Calculated properties

## GaN (gallium nitride)
PET-OMat-S+D3(BJ) (machine-learned potential) results
remark: without LO-TO splitting
highest zone-center phonon frequency: 684 cm⁻¹
measured: highest zone-centre phonon = 692 cm⁻¹ (300 K, inelastic x-ray scattering)